DFT results

compound	symmetry	lab value	functional	result
LaRu2Ge2	I4/mmm	-	r2SCAN	direction-averaged coefficient of linear thermal expansion (CLTE) at 300 K 8.3 ppm/°C; mean αL (300–1000 K) 8.6 ppm/°C; αL (full QHA, 300 K) 8.7 ppm/°C; Grüneisen parameter γ at 300 K 1.42; thermal pressure slope αV·KT at 300 K 3.0 MPa/K; zero-point volume expansion 0.30 % of volume
WC-type MoN	-	-	r2SCAN	direction-averaged coefficient of linear thermal expansion (CLTE) at 300 K 7.8 ppm/°C; mean αL (300–1000 K) 9.0 ppm/°C; αL (full QHA, 300 K) 8.3 ppm/°C; electronic thermal expansion coefficient αel 0.1 ppm/°C; Grüneisen parameter γ at 300 K 2.47; thermal pressure slope αV·KT at 300 K 8.3 MPa/K
Fe3Co4Al	P4/mmm	-	r2SCAN	direction-averaged coefficient of linear thermal expansion (CLTE) at 300 K 8.5 ppm/°C; mean αL (300–1000 K) 9.2 ppm/°C; αL (full QHA, 300 K) 8.8 ppm/°C; Grüneisen parameter γ at 300 K 1.57; thermal pressure slope αV·KT at 300 K 5.0 MPa/K; zero-point volume expansion 0.52 % of volume
In6IrO12	R-3	-	r2SCAN	direction-averaged coefficient of linear thermal expansion (CLTE) at 300 K 6.4 ppm/°C; mean αL (300–1000 K) 7.6 ppm/°C; αL (full QHA, 300 K) 6.6 ppm/°C; Grüneisen parameter γ at 300 K 1.20; thermal pressure slope αV·KT at 300 K 3.2 MPa/K; zero-point volume expansion 0.62 % of volume
Gd3ScO6	R-3	-	r2SCAN	direction-averaged coefficient of linear thermal expansion (CLTE) at 300 K 6.8 ppm/°C; mean αL (300–1000 K) 7.9 ppm/°C; αL (full QHA, 300 K) 7.0 ppm/°C; Grüneisen parameter γ at 300 K 1.29; thermal pressure slope αV·KT at 300 K 3.0 MPa/K; zero-point volume expansion 0.60 % of volume
Ti3TaN4	Pm-3m	-	r2SCAN	direction-averaged coefficient of linear thermal expansion (CLTE) at 300 K 7.5 ppm/°C; mean αL (300–1000 K) 8.9 ppm/°C; αL (full QHA, 300 K) 7.8 ppm/°C; electronic thermal expansion coefficient αel 0.1 ppm/°C; Grüneisen parameter γ at 300 K 2.09; thermal pressure slope αV·KT at 300 K 6.8 MPa/K
B20 CoSi	P213	linear thermal expansion coefficient = 9.8 10⁻⁶/K (300 K, dilatometry)	r2SCAN	direction-averaged coefficient of linear thermal expansion (CLTE) at 300 K 8.7 ppm/°C; mean αL (300–1000 K) 9.8 ppm/°C; αL (full QHA, 300 K) 9.0 ppm/°C; electronic thermal expansion coefficient αel 0.1 ppm/°C; Grüneisen parameter γ at 300 K 1.86; thermal pressure slope αV·KT at 300 K 6.2 MPa/K
Bi2(SO4)3	C2/c	Bi2(SO4)3 (phase not stated): density = 5.08 g/cm³	r2SCAN	direction-averaged coefficient of linear thermal expansion (CLTE) at 300 K 13.8 ppm/°C; Grüneisen parameter γ at 300 K 0.75; thermal pressure slope αV·KT at 300 K 1.4 MPa/K; zero-point volume expansion 0.70 % of volume; mean atomic volume Vat (T = 300 K) 14.51 Å3/atom; crystal density (300 K) 4.75 g cm⁻³